{"formula": "TaCa2RbO5", "sg": "Immm", "xc": "DFT-r2SCAN", "computed direct gap Eg,dir [eV]": 3.793}
{"formula": "ZnMg3O4", "sg": "P3m1", "xc": "mBJ", "computed direct gap Eg,dir [eV]": 3.890}
{"formula": "Y2O2Se", "sg": "P-3m1", "case": "[11-20] axis strained uniaxially by -3%", "xc": "WC", "computed direct gap Eg,dir [eV]": 2.182}
{"formula": "Fr2NaScBr2Cl4", "sg": "I4/mmm", "case": "on the lattice of Fr2AgScBr2Cl4", "xc": "DFT-r2SCAN", "computed direct gap Eg,dir [eV]": 3.989}
{"formula": "CdAuLaSb2", "sg": "P3m1", "xc": "vdW-DF3-opt2", "remark": "doubtful: the gap is so narrow that the bands may be crossed or inverted", "computed direct gap Eg,dir [eV]": 0.067}
{"formula": "Al2GaInN4", "sg": "P-42m", "xc": "GW (G0W0 from PBEsol)", "computed direct gap Eg,dir [eV]": 3.092}
{"formula": "Sc3LaO6", "sg": "R3", "xc": "DD-r²SCANH", "computed direct gap Eg,dir [eV]": 6.984}
{"formula": "Cs2HgPbS4", "sg": "C2", "xc": "TPSSh", "computed direct gap Eg,dir [eV]": 1.984}
{"formula": "H2Ba2SOI2", "sg": "Cm", "xc": "DSH", "computed direct gap Eg,dir [eV]": 5.635}
{"formula": "AlTl2LiCl6", "sg": "Fm-3m", "xc": "DFT-PBEsol", "computed direct gap Eg,dir [eV]": 4.067}
{"formula": "anatase HfO2", "case": "[001] axis strained uniaxially by +2%", "xc": "DFT-HSE06", "computed direct gap Eg,dir [eV]": 6.461, "measured": "unstrained HfO2 (monoclinic, P21/c): smallest direct gap = 5.61 eV (powder, 300 K, diffuse reflectance)"}
{"formula": "AlN", "sg": "F-43m", "case": "strained +1.2% in shear between [001] and [110]", "xc": "DFT-r2SCAN", "computed direct gap Eg,dir [eV]": 4.785, "measured": "AlN (F-43m): smallest direct gap = 5.93 eV (film, spectroscopic ellipsometry)"}
{"formula": "AlGaBP3", "sg": "P3m1", "case": "at a pressure of 16 GPa", "xc": "DFT-r2SCAN", "computed direct gap Eg,dir [eV]": 1.757}
{"formula": "Nb2O5", "sg": "C2/m", "case": "[001] axis strained uniaxially by +1%", "xc": "DFT-PBEsol", "computed direct gap Eg,dir [eV]": 2.772, "measured": "unstrained Nb2O5 (orthorhombic, Pbam): band gap = 3.5 eV"}
{"formula": "K2BaO2", "sg": "P-3m1", "xc": "rSCAN", "computed direct gap Eg,dir [eV]": 2.720}
{"formula": "BiCaS2Br", "sg": "C2/m", "case": "(010) in-plane biaxial strain of +3%", "xc": "RS-DDH+SOC", "computed direct gap Eg,dir [eV]": 2.753}